crystal, space group, system, functional, cell volume per atom [Å³/atom], observed
B3 hafnium nitride, -, under biaxial strain of +2.4% in the (001) plane, PW91, 15.1, unstrained HfN (Fm-3m): volume = 11.53 Å³/atom (diffraction)
copper gallium oxide, I4mm, under an applied pressure of 12 GPa, r²SCAN+D3(BJ), 10.8, CuGaO2 (R-3m) at ambient pressure: volume = 11.32 Å³/atom (diffraction)